Simulation summary

Formula	Symmetry	System	Theory	Remark	Result	experiment
Sc3TiIr4	No. 123	-	HISS	-	theoretical energy band gap 0.00 eV	-
Sr8BiSb5	I-4	-	vdW-DF3-opt1	-	DOS near E_F (about ±0.4 eV) 0.771 states/eV per atom	-
HfZrAsP	P-3m1	neutral P-on-As antisite, 32-atom cell	DFT (r2SCAN)	-	average outward relaxation of the first-neighbor shell around the defect -0.045 Å; maximum atomic displacement in the host lattice 0.050 Å	-
AgPd5Al	No. 1	-	DFT (r2SCAN)	-	mean interatomic distance between palladium and its 12 nearest neighbouring atoms 2.771 Å	-
CuHgInTe3(010) surface	No. 8	d_slab = 4.4 Å	HISS	-	theoretical energy band gap 2.15 eV	-
In2CrMnO6	No. 1	-	HISS	-	theoretical largest E_g near the Fermi energy 3.442 eV; theoretical occupied-unoccupied gap 3.442 eV; maximum spin magnetic moment on a single atom 3.519 μB	-
ScCu2AlGa2	Cccm	-	DFT (r2SCAN)	-	formation energy per atom -0.35 eV/atom	-
IrRh(001) surface	No. 59	d_slab = 10.8 Å	DFT (r2SCAN)	-	DOS near E_F (about ±0.2 eV) 1.241 states/eV per atom	-
Cu10Sn3	P63/m	Ge substituting for Sn, 1 in 6	DFT (PBEsol)	-	DOS near E_F (about ±0.4 eV) 0.235 states/eV per atom	-
NbW2Mo(010) surface	No. 71	d_slab = 6.7 Å	MS0	doubtful: it includes the strain energy of another functional's geometry	E_surf 3.33 J m⁻²	-
dicobalt carbide	No. 58	-	SevenNet-0 (machine-learned potential)	-	cell volume per atom 9.1 A^3/atom	volume = 9.38 Å³/atom (diffraction)
Fr2AsOF5	No. 107	neutral F vacancy (site 1 of 2), 36 atoms per supercell	r2SCANh	-	theoretical occupied-unoccupied gap 2.409 eV; total magnetization of the cell 1 μB; maximum spin magnetic moment on a single atom 0.152 μB	-
HfZr2N	R-3m	F substituting for N, 1 in 7	DFT (PBEsol)	-	DOS near E_F (about ±0.4 eV) 0.963 states/eV per atom	-
HfZr2TiN4(11-20) surface	No. 187	d_slab = 4.6 Å	hybrid DFT (HSE06)	doubtful: it includes the strain energy of another functional's geometry	E_surf 2.55 J m⁻²	-
TiNb3Co4Si4	No. 6	-	DFT (r2SCAN)	-	cell volume per atom 14.9 A^3/atom	-
HfTi5C3	No. 12	Sc-on-Hf substitution, site fraction 1/4	hybrid DFT (HSE06)	-	DOS near E_F (about ±0.4 eV) 0.437 states/eV per atom	-
TiRhSi	-	(100) film, thickness ≈ 12 Å, Ta substituted for the outermost Ti	DFT (r2SCAN)	-	DOS near E_F (about ±0.2 eV) 0.627 states/eV per atom	-
Ru2AgNi3	No. 6	-	PET-OMat-S (machine-learned potential)	-	cell volume per atom 13.1 A^3/atom	-
orthorhombic dichromium boride(010) surface	-	d_slab = 7.3 Å	DFT-LDA	-	electron work function 3.90 eV	Cr2B (Fddd): work function = 2.46 eV (extrapolated to 0 K from linear high-temperature dependence)
Au3Ag	I4/mmm	(100) surface, 4.1 Å film	r2SCAN+SOC	doubtful	electron work function 4.99 eV	-
CaZr2TeO8	No. 65	P-on-O substitution (next to 1 Ca, 1 Te and 1 Zr), site fraction 1/16	DFT (r2SCAN)	-	total magnetization of the cell 1 μB; maximum spin magnetic moment on a single atom 0.194 μB	-
Rb2AsOF5(100) surface	No. 107	d_slab = 11.8 Å	r2SCAN+D3(BJ)	-	theoretical lowest direct bandgap 4.095 eV	-
zinc metavanadate	No. 5	Te-on-vanadium substitution, site fraction 1/8	mTASK	-	total magnetization of the cell 1 μB; maximum spin magnetic moment on a single atom 0.179 μB	-
LaGa2Ge2(11-20) surface	No. 164	d_slab = 6.6 Å	DFT (r2SCAN)	-	E_surf 0.77 J m⁻²	-
Sc3SiS2	No. 71	neutral H interstitial, 30 atoms per supercell	SOGGA	-	DOS near E_F (about ±0.4 eV) 0.338 states/eV per atom	-
MgTiZn2	No. 225	-	DFT (PBEsol)	-	bulk modulus B 91 GPa	-
Ni2CuAl	No. 166	-	EAM (force field)	-	Voigt–Reuss–Hill shear modulus 38.21 GPa; aggregate Young's modulus Y (VRH) 98.24 GPa; C11 142.4 GPa; C12 49.63 GPa; C13 32.60 GPa; C33 173.1 GPa	-
monoclinic AlNbO4	C2/m	La substituting for Nb, 1 in 6	hybrid DFT (HSE06)	-	unit-cell edge length a 12.35 Å; lattice parameter b 3.823 Å; unit-cell edge length c 6.448 Å; average of the 6 shortest interatomic distances from the doping site 2.397 Å; volume change per atom 3.996 %	-
HoOH(110) surface	No. 216	d_slab = 3.7 Å	HISS	-	total magnetic moment per atom 1.33 μB/atom	-
ZrNi8Zn3	No. 156	Cd-on-Zn substitution (next to 12 Ni, 1 Zn and 3 Zr), site fraction 1/9	DFT (r2SCAN)	-	substitutional energy 0.31 eV	-
Np2Ni2In(100) surface	No. 127	d_slab = 10.5 Å	DFT (PBEsol)	not the ground state	DOS near E_F (about ±0.2 eV) 3.083 states/eV per atom; DOS spin polarization near E_F 78.06 %	-
YScGe2O7	No. 5	neutral Ge vacancy, 33 atoms per supercell	DFT (r2SCAN)	-	total magnetization of the cell 4 μB; maximum spin magnetic moment on a single atom 1.066 μB	-